First-principles data

| formula | space group | case | experiment | functional | remark | result |
|---|---|---|---|---|---|---|
| K2Zn2BeO4 | P-1 | - | - | r2SCAN meta-GGA | - | V/N 13 Å³ per atom |
| Si: silicon with 3 N added and 1 Si removed, in charge state +1, structure a344b0 | - | - | - | Our DFT code (PBEsol) | - | energy change from the start -1.31 eV |
| Cs2SnO2 | P21/c | (10-2) surface | - | r2SCAN+rVV10 | - | ionization potential 3.1 eV |
| sodium magnesium arsenide (NaMgAs) | P4/nmm, tetragonal | H_i | - | r2SCAN+rVV10, against HSE06's band edges | - | donor CTL below the CB minimum 0.74 eV; Hi acceptor level above the VBM 1.08 eV; trap depth of the deepest defect level, relative to the nearest band edge 0.74 eV |
| terbium copper antimonide (TbCuSb2) | P4/nmm, tetragonal | - | volume = 22.33 Å³/atom (diffraction) | r2SCAN meta-GGA | - | V/N 23 Å³ per atom |
| aluminum nitride (AlN) | - | - | - | r2SCAN+rVV10 | - | net spin moment 0.0 μB/atom |
| phosphorus-doped CdTe with a dopant concentration of 10^17 cm⁻³, grown at 800 °C with anion share 0 and a hydrogen partial pressure of 10^0 bar | - | - | - | Our DFT code (r2SCAN) | - | decimal logarithm of the hole number density per cubic centimetre 16.97; chemical-potential supersaturation -1.01 eV |
| ZrCu4Al8 | I4/mmm | - | - | r2SCAN meta-GGA | - | V/N 14 Å³ per atom |
| F–Si–O–Si–F dimers at +1% strain | - | - | - | VASP (PBE, initial state) | - | oxygen 1s binding-energy shift ΔEB -0.26 eV; Si 2p core-level shift of the right atom 1.01 eV |
| Ge grown at 850 °C and doped with Ga to 10^20.03 cm⁻³ | - | - | - | HSE (25% exact exchange in Si, 33% in Ge) defect energies with mass action | - | decimal logarithm of the hole number density per cubic centimetre 20.03; log10 of the solubility limit in cm⁻³ 20.68; chemical-potential supersaturation -0.453 eV |
| calcium platinum oxide (Ca4PtO6) | R-3c, rhombohedral | - | - | r2SCAN meta-GGA | - | net spin moment 0.0 μB/atom |
| thallium monoselenide (TlSe) | Fm-3m, cubic | (1 1 0) slab | - | DFT (PBE) | - | work function φ 4.6 eV |
| ScAlCO | R-3m | - | - | r2SCAN+rVV10 | - | density 3.59 g/cc; decomposition energy (negative if stable) 15 meV/atom; cohesive energy per atom 6.58 eV/atom |
| +2.5%-strained GaAs with one Al atom knocked off its site | - | - | - | PBEsol with the dimer method | - | barrier to recombination 0.408 eV |
| Tl3SbS3 | R3m, rhombohedral | - | - | r2SCAN+rVV10 | - | V/N 28 Å³ per atom |
| CsW2As2 | I4/mmm | (001) surface | - | r2SCAN meta-GGA | - | surface energy 0.3 J/m² |
| crystal of CuScO2 grown at anion share 1, copper share 0 and a temperature of 835 °C, with magnesium doping of 10^19.85 per cm³ | - | - | - | VASP (PBEsol with hybrid band edges) | in holes, at the solubility limit | log₁₀ of the upper limit on doping in cm⁻³ 17.44 |
| −1% strained Pt3In/Re(0001) surface at 200 °C | - | - | - | RPBE harmonic vibrations | - | atop M–CO stretch frequency 416 cm⁻¹; C–O stretch frequency of on-top CO 2034 cm⁻¹ |
| tungsten dioxide (WO2) | P63/mmc, hexagonal | (0001) slab | - | r2SCAN meta-GGA | - | surface energy 0.0 J/m² |
| crystal of GaAs grown at anion share 0.5 and a temperature of 875 °C, with zinc doping of 10^17 per cm³ | - | - | - | Our DFT code (r2SCAN) | - | decimal logarithm of the hole number density per cubic centimetre 16.98; log10 of the compensating charge concentration in cm⁻³ 12.35; log10 of the solubility limit in cm⁻³ 20.65; chemical-potential supersaturation -1.50 eV |
| T2-MgAl2C2 | P-3m1, trigonal | - | - | r2SCAN meta-GGA | - | density 2.98 g/cc; decomposition energy (negative if stable) -35 meV/atom; cohesive energy per atom 5.01 eV/atom |
| CuScTe2 | I-42d | - | - | HSE06 hybrid DFT | - | computed energy band gap 1.9 eV |
| lanthanum oxytelluride (La2O2Te) | I4/mmm, tetragonal | - | - | r2SCAN meta-GGA | - | ΔEf -3.3 eV/atom |
| bismuth orthoborate (BiBO3) | P21/c, monoclinic | - | - | r2SCAN meta-GGA | - | density 6.78 g/cc; decomposition energy (negative if stable) 0 meV/atom; cohesive energy per atom 5.38 eV/atom |